{"formula": "BaPt2InSn", "sg": "P21/m", "case": "(010) surface plane, slab thickness = 4.7 Å", "xc": "r²SCAN+SOC", "work function [eV]": 3.0}
{"formula": "B2 IrAl", "sg": "Pm-3m", "case": "Cr substituting for Al, 1 in 16", "xc": "DFT-PBEsol", "average DOS within approximately ±0.4 eV of the Fermi level [states/eV per atom]": 0.328, "spin polarisation in the vicinity of the Fermi level [%]": 26.25, "net spin magnetic moment per cell [μ_B]": 3.706, "max. atomic spin moment ms [μ_B]": 2.833}
{"formula": "InGa3N2As2", "sg": "Cm", "xc": "DFT-HSE06", "remark": "doubtful: it includes the strain energy of another functional's geometry", "formation enthalpy [eV per atom]": 0.1}
{"formula": "Ti2In5", "case": "film with its surfaces parallel to the (100) planes, with a thickness of about 10 Å", "xc": "HSE12s", "calculated Eg [eV]": 0.0}
{"formula": "TaSn2SSe5", "sg": "Cm", "case": "neutral F interstitial defect, supercell of 27 atoms", "xc": "HSE06+D3(BJ)", "average DOS within approximately ±0.4 eV of the Fermi level [states/eV per atom]": 0.182}
{"formula": "La6P3As2Bi", "sg": "C2/m", "case": "neutral Xe interstitial defect, supercell of 36 atoms", "xc": "DFT-r2SCAN", "maximum displacement of a host atom from its unrelaxed position [Å]": 2.776}
{"formula": "La3Cu", "sg": "Pnma", "xc": "HISS", "average DOS within approximately ±0.4 eV of the Fermi level [states/eV per atom]": 0.937, "Voigt–Reuss–Hill shear modulus [GPa]": 12.97, "Hill-averaged Young's modulus [GPa]": 34.39, "ν_VRH": 0.326}
{"formula": "MgBe2P2", "sg": "P-3m1", "xc": "DFT-HSE06", "lattice constant a [Å]": 3.634, "c [Å]": 6.198, "calculated density [g/cm^3]": 2.443, "average nearest-neighbor distance [Å]": 2.293, "smallest interatomic separation [Å]": 2.198, "experiment": "a = 3.65, c = 6.222 Å (Guinier X-ray powder diffraction)"}
{"formula": "Cs3Na3As2", "sg": "R-3m", "xc": "DFT-PBEsol", "calculated Eg [eV]": 0.3}
{"formula": "NbV2", "sg": "Fd-3m", "case": "W replacing Nb, 1-in-8 replacement", "xc": "DFT-HSE06", "average DOS within approximately ±0.4 eV of the Fermi level [states/eV per atom]": 0.950}
{"formula": "MgLa7", "sg": "Fm-3m", "case": "neutral La vacancy defect (next to 12 La), supercell of 32 atoms", "xc": "DFT-PBEsol", "average DOS within approximately ±0.4 eV of the Fermi level [states/eV per atom]": 1.339}
{"formula": "Sr3Rh4Zn2", "case": "film with its surfaces parallel to the (001) planes, ~8 Å thick, indexed on the ordered crystal's axes, outermost Rh replaced by Pd", "xc": "DFT-r2SCAN", "remark": "doubtful", "average DOS within approximately ±0.2 eV of the Fermi level [states/eV per atom]": 0.718}
{"formula": "CsBeF3", "sg": "P212121", "case": "(001) surface, 19.4 Å film", "xc": "DFT (LDA)", "E_vac − E_CBM [eV]": 1.1}
{"formula": "ScAsTe", "case": "film with its surfaces parallel to the (010) planes, ~8 Å thick, indexed on the ordered crystal's axes, outermost As replaced by Bi", "xc": "DFT (LDA)", "average DOS within approximately ±0.2 eV of the Fermi level [states/eV per atom]": 0.739}
{"formula": "Y4N2STe2", "sg": "C2/m", "xc": "DFT-r2SCAN", "hole effective mass mh* harmonically averaged over directions [m_e]": 0.385, "median energy of optical transitions [eV]": 5.204}
{"formula": "Ba3Pt7B2", "sg": "C2/m", "xc": "DFT-r2SCAN", "average DOS within approximately ±0.4 eV of the Fermi level [states/eV per atom]": 0.264}